Simulation summary

We ran derived from diffusion Monte Carlo on cohesion (with LDA's fixed nodes) and from the RPA on formation and cohesion (on r2SCAN's orbitals) on β-strontium cyanamide (space group R-3m, no. 166) and found that its amount by which the random phase approximation underestimates the cohesive energy is 0.27 eV atom⁻¹.

When Ca(SH)2 (space group P-3m1) is calculated with r²SCAN, the crystallographic density Dx is 1.79 g cm⁻³, the energy relative to competing phases is 43 meV per atom and the cohesive energy Ec is 3.58 eV atom⁻¹.

When Ir1 Ni4 (space group I4/mmm, no. 139) is calculated with r²SCAN, the bulk modulus B is 233 GPa.

When Cu1 N2 P1 (space group I-42d, no. 122) is calculated with a photovoltaic cell's simulation (drift-diffusion, with HSE06's gap and AMSET on r2SCAN's bands), the PCE under a 405 nm laser is 0.00 %.

When epsilon-indium sulfide is calculated with r²SCAN, the bulk modulus B is 83 GPa. As measured, In2S3 (I41/amd) has a bulk modulus of 63 GPa (powder, high-pressure X-ray diffraction).

When Cs2 Ga1 Li3 O4 (space group Ibam, no. 72) is calculated with r²SCAN, the mean atomic volume is 14.9 Å^3/atom.

We ran r²SCAN on HfWO4 (space group Cmmm) (remark: the magnetic order is undecided) and found that its highest magnetic moment on any atom is 0.94 μ_B, its saturation magnetization is 0.32 T and its energy gain of the FM state over the most stable alternative spin configuration is -2 meV per magnetic atom.

When Ge1 Si1 Ti1 (space group Fdd2, no. 43) is calculated with GGA-PBEsol, the crystallographic density Dx is 5.62 g cm⁻³, the energy relative to competing phases is 22 meV per atom and the DOS(EF) is 0.38 per eV per atom.

We ran r²SCAN on ErFe2Co3 (space group P6/mmm) and found that its crystallographic density Dx is 9.06 g cm⁻³, its energy relative to competing phases is 38 meV per atom and its DOS(EF) is 0.46 per eV per atom.

When Ga1 O6 Ta1 Ti1 (space group P42nm, no. 102) is calculated with r²SCAN, the shear modulus of elasticity is 115.6 GPa and the modulus of elasticity is 298 GPa.

We ran r²SCAN on Ni1 Pd1 Si2 (space group Pmc21, no. 26) and found that its mean atomic volume is 13.3 Å^3/atom.

When Ba1 K1 P1 (space group F-43m, no. 216) is calculated with AFQMC on cohesion (against r2SCAN), the ΔE_coh (AFQMC − DFT) is -0.06 eV atom⁻¹.